First-principles data

PBEsol run on pyrite-type nickel disulfide (Pa3̄) finished: cell length a = 5.521 angstrom, mass per unit volume = 4.848 g/cm^3, ⟨d_NN⟩ = 2.164 angstrom, shortest interatomic distance d_min = 2.085 angstrom [lab value: a = 5.688 Å (powder), density 4.435 g/cm³ (300 K)]
PBEsol run on trigonal InGaAsSb (P3m1) finished: cell length a = 4.293 angstrom, c-axis length = 7.134 angstrom, mass per unit volume = 5.559 g/cm^3, ⟨d_NN⟩ = 2.608 angstrom, shortest interatomic distance d_min = 2.577 angstrom
PBE run on trigonal GaAlAs₂ (P3m1) finished: cell length a = 4.057 angstrom, c-axis length = 13.34 angstrom, mass per unit volume = 4.305 g/cm^3, ⟨d_NN⟩ = 2.487 angstrom, shortest interatomic distance d_min = 2.482 angstrom
r²SCAN run on monoclinic Al₂B₃N₅ (Cm), C_{N} center (site 3 of 5), 20% C finished: cell length a = 5.600 angstrom, b lattice parameter = 2.709 angstrom, c-axis length = 11.76 angstrom, average bond length at the dopant site (3 nearest neighbors) = 1.563 angstrom, relative change in volume per atom = 1.831 %
PBEsol run on ScInN₂, thin (110)-oriented layer, about 9 Å thick ({100} on the underlying cubic axes) finished: cell length a = 4.546 angstrom, b lattice parameter = 4.597 angstrom, ⟨d_NN⟩ = 2.215 angstrom, distance between the outermost atomic planes = 6.956 angstrom
PBE run on trigonal Mg₄STe₃ (P3m1), Sb_{Te} center (site 2 of 3), 1 in 12 finished: cell length a = 4.444 angstrom, c-axis length = 14.69 angstrom, average bond length at the dopant site (4 nearest neighbors) = 2.810 angstrom, relative change in volume per atom = 0.072 %
r2SCAN+D3(BJ) run on monoclinic Ga₃Te₂Se (C2/m) finished: cell length a = 17.57 angstrom, b lattice parameter = 3.984 angstrom, c-axis length = 10.27 angstrom, mass per unit volume = 5.210 g/cm^3, ⟨d_NN⟩ = 2.503 angstrom, angle β between the conventional lattice vectors a and c = 105.5 °
PBE run on monoclinic lithium carbonate finished: cell length a = 8.372 angstrom, b lattice parameter = 5.016 angstrom, c-axis length = 6.320 angstrom, mass per unit volume = 2.025 g/cm^3, ⟨d_NN⟩ = 1.500 angstrom, angle β between the conventional lattice vectors a and c = 114.1 ° [lab value: a = 8.345, b = 4.975, c = 6.16 Å (4 K, neutron powder diffraction, on the paper's own axes), density 2.11 g/cm³ (monoclinic, 298 K)]
r²SCAN run on orthorhombic MgZn₂Se₃ (Imm2) finished: cell length a = 4.064 angstrom, b lattice parameter = 12.21 angstrom, c-axis length = 5.769 angstrom, mass per unit volume = 4.547 g/cm^3, ⟨d_NN⟩ = 2.471 angstrom, shortest interatomic distance d_min = 2.455 angstrom
PBEsol run on Zr2TiN3 (P-3m1), Fe substituting for Ti, 1 in 4 finished: cell length a = 3.162 angstrom, c-axis length = 7.627 angstrom, average bond length at the dopant site (6 nearest neighbors) = 2.216 angstrom, relative change in volume per atom = 0.151 %
PBE run on IrSn4 (Ccce) finished: cell length a = 6.436 angstrom, b lattice parameter = 11.70 angstrom, c-axis length = 6.348 angstrom, mass per unit volume = 9.269 g/cm^3, ⟨d_NN⟩ = 2.782 angstrom, shortest interatomic distance d_min = 2.782 angstrom
PBE run on rhombohedral Zr₂PtNiSn₂ (R3m) finished: cell length a = 4.444 angstrom, c-axis length = 21.77 angstrom, mass per unit volume = 9.012 g/cm^3, ⟨d_NN⟩ = 2.680 angstrom, shortest interatomic distance d_min = 2.645 angstrom
r²SCAN run on monoclinic CdZn₅Se₅Te (Cm), Cu_{Zn} center (site 3 of 5), 10% Cu finished: cell length a = 15.28 angstrom, b lattice parameter = 4.045 angstrom, c-axis length = 9.841 angstrom, average bond length at the dopant site (4 nearest neighbors) = 2.425 angstrom, relative change in volume per atom = -1.031 %
PBE run on tetragonal SrHfO3 (I4/mcm), Bi substituting for Sr, 1 in 8 finished: cell length a = 5.794 angstrom, c-axis length = 8.345 angstrom, average bond length at the dopant site (8 nearest neighbors) = 2.834 angstrom, relative change in volume per atom = 0.145 %
PBE+D3(BJ) run on TiSnF8 (Cmmm), Pb substituting for Ti, 1 in 4 finished: cell length a = 5.723 angstrom, b lattice parameter = 8.349 angstrom, c-axis length = 5.727 angstrom, average bond length at the dopant site (6 nearest neighbors) = 2.081 angstrom, relative change in volume per atom = 4.248 %
PBEsol run on triclinic In₄P₂AsSb (P1), Ge_{Sb} center, 1 in 4 finished: cell length a = 4.221 angstrom, b lattice parameter = 7.451 angstrom, c-axis length = 7.490 angstrom, average bond length at the dopant site (4 nearest neighbors) = 2.610 angstrom, relative change in volume per atom = -1.375 %
PBEsol run on trigonal tantalum digermanide (P3₂12) finished: cell length a = 4.942 angstrom, c-axis length = 6.730 angstrom
PBE run on monoclinic In₅P₂As₃ (Cm), Hg_{In} center (next to 3 As and 1 P), 1 in 15 finished: cell length a = 7.447 angstrom, b lattice parameter = 21.59 angstrom, c-axis length = 4.296 angstrom, average bond length at the dopant site (4 nearest neighbors) = 2.638 angstrom, relative change in volume per atom = -0.164 %
r²SCAN run on monoclinic Ru₅Rh₂ (C2/m) finished: cell length a = 8.883 angstrom, b lattice parameter = 2.672 angstrom, c-axis length = 8.054 angstrom, mass per unit volume = 12.42 g/cm^3, ⟨d_NN⟩ = 2.652 angstrom, angle β between the conventional lattice vectors a and c = 95.84 °
PBEsol run on Ti4C3N (Pm-3m), S substituting for C, 1 in 12 finished: cell length a = 4.313 angstrom, average bond length at the dopant site (6 nearest neighbors) = 2.293 angstrom, relative change in volume per atom = 3.025 %
PBEsol run on monoclinic Ti₃PtSi₄ (Pm), Al_{Si} center (site 2 of 4), 12.5% Al finished: cell length a = 5.025 angstrom, b lattice parameter = 3.745 angstrom, c-axis length = 6.225 angstrom, average bond length at the dopant site (9 nearest neighbors) = 2.655 angstrom, relative change in volume per atom = 1.080 %
PBE run on orthorhombic TiSnAs₂Te₂ (Imm2) finished: cell length a = 3.661 angstrom, b lattice parameter = 5.657 angstrom, c-axis length = 13.91 angstrom, mass per unit volume = 6.591 g/cm^3, ⟨d_NN⟩ = 2.816 angstrom, shortest interatomic distance d_min = 2.688 angstrom
r²SCAN run on orthorhombic Ta₂SiGe (Pmm2), Sn_{Si} center, 1 in 8 finished: cell length a = 3.301 angstrom, b lattice parameter = 4.001 angstrom, c-axis length = 5.009 angstrom, average bond length at the dopant site (12 nearest neighbors) = 2.962 angstrom, relative change in volume per atom = 1.383 %
PBEsol run on tetragonal zinc(II) oxide (I4/mmm), Fe_{Zn} center, under -0.8% of biaxial strain in the (001) plane, 12.5% Fe finished: cell length a = 2.998 angstrom, c-axis length = 4.338 angstrom, average bond length at the dopant site (6 nearest neighbors) = 2.133 angstrom, relative change in volume per atom = 0.521 %
PBEsol run on tetragonal Ta₃Mo₃N₄ (P4mm), P_{N} center (site 3 of 4), 12.5% P finished: cell length a = 2.989 angstrom, c-axis length = 14.25 angstrom, average bond length at the dopant site (6 nearest neighbors) = 2.695 angstrom, relative change in volume per atom = 11.91 %
r²SCAN run on triclinic Hf₃Zr₄N₇ (P1̄), F_{N} center (next to 6 Zr), 1 in 14 finished: cell length a = 3.228 angstrom, b lattice parameter = 7.231 angstrom, c-axis length = 7.957 angstrom, average bond length at the dopant site (6 nearest neighbors) = 2.447 angstrom, relative change in volume per atom = 1.048 %
PBEsol run on CsO (Immm) finished: cell length a = 4.289 angstrom, b lattice parameter = 6.360 angstrom, c-axis length = 7.446 angstrom, mass per unit volume = 4.870 g/cm^3, ⟨d_NN⟩ = 2.205 angstrom, mean nearest-neighbour (NN) distance of cesium for a coordination number of 6 = 2.972 angstrom [lab value: a = 4.322, b = 6.43, c = 7.517 Å (diffraction, on the paper's own axes), density 4.74 g/cm³ (powder, X-ray density)]
PBE+D3(BJ) run on triclinic Sb₄Se₃Te₃ (P1) finished: cell length a = 4.147 angstrom, b lattice parameter = 7.169 angstrom, c-axis length = 9.988 angstrom
PBEsol run on rhombohedral Ta₄VC₅ (R3̄m), Zr_{Ta} center (site 2 of 2), 1 in 16 finished: cell length a = 3.116 angstrom, c-axis length = 37.82 angstrom, average bond length at the dopant site (6 nearest neighbors) = 2.261 angstrom, relative change in volume per atom = 0.676 %
PBEsol run on trigonal BaAuInAs₂ (P3m1) finished: cell length a = 4.447 angstrom, c-axis length = 7.924 angstrom
PBE run on Co3S4 (I41/amd), Ga substituting for Co (4-fold site), 1 in 12 finished: cell length a = 6.646 angstrom, c-axis length = 9.375 angstrom, average bond length at the dopant site (4 nearest neighbors) = 2.312 angstrom, relative change in volume per atom = 3.364 %
PBE run on tetragonal KNaLi₂Se₂ (P4mm), P_{Se} center (site 1 of 2), under +1% of biaxial strain in the (001) plane, 25% P finished: cell length a = 4.409 angstrom, c-axis length = 7.107 angstrom, average bond length at the dopant site (4 nearest neighbors) = 2.649 angstrom, relative change in volume per atom = -0.038 %